Ga₄SeS₃ in P3m1, trigonal | PBE+D3(BJ) | calculated band gap: 1.39 eV
ZnIrTh in P6̄2m, hexagonal | DFT-PBEsol | calculated band gap: 0.00 eV
BiNaH₆ in R3̄, rhombohedral | DFT (r2SCAN) (remark: doubtful: so small a gap may close between the k-points) | calculated band gap: 0.03 eV
Ni₂CdO₄ in Fd3̄m, cubic, nonmagnetic calculation | DFT-PBEsol | calculated band gap: 0.00 eV
CdPbSTe in P4/mmm, tetragonal, at p = 0.5 GPa | revPBE | calculated band gap: 0.00 eV
Pb₄Te₃Se, two-dimensional crystal | DFT (LDA) | calculated band gap: 1.07 eV
Zr₃SiO₈ in C2/m, monoclinic | DFT-PBE | calculated band gap: 2.45 eV
Li₅Cl₄Br in Immm, orthorhombic, at p = 5 GPa | PBE0@PBE | calculated band gap: 7.98 eV
ScYO3 in R-3, on the lattice of ScInO3 | hybrid DFT (HSE06) | calculated band gap: 6.30 eV; vs experiment: ScYO3 (phase not stated): band gap 5.8 eV (film, co-sputtered on Ge)
ReVMo₂S₈ in Pmm2, orthorhombic, (010) biaxial strain, ε = -2.4% | DFT (LDA) | calculated band gap: 0.00 eV
ZnSiO3 in R32, +2% biaxial strain in the (0001) plane | DFT-PBEsol | calculated band gap: 2.73 eV
L21 InAg₂La, (110) biaxial strain, ε = +2.25% | RPBE | calculated band gap: 0.00 eV
Ge₂SSe in Pmn2₁, orthorhombic, (010) biaxial strain, ε = +0.8% | HSE06@PBE | calculated band gap: 1.45 eV; vs experiment: unstrained Ge2SSe (alloy, Pnma): band gap 1.38 eV (polarised absorption and photoreflectance)
VMnP₂ in Pmn2₁, orthorhombic | AM05 | calculated band gap: 0.00 eV
TaYO₄ in P4̄m2, tetragonal | HSE06@PBE | calculated band gap: 4.39 eV; vs experiment: TaYO4 (P2/c): optical gap 5.1 eV (at an unstated temperature, from absorption and luminescence, on a powder)
BiOBr in Pnma, orthorhombic, (001) in-plane biaxial strain of +2.25%, no out-of-plane cell relaxation | rVV10 | calculated band gap: 2.66 eV; vs experiment: unstrained BiOBr (tetragonal layered BiOBr, P4/nmm): band gap 2.79 eV (powder, UV-visible diffuse reflectance)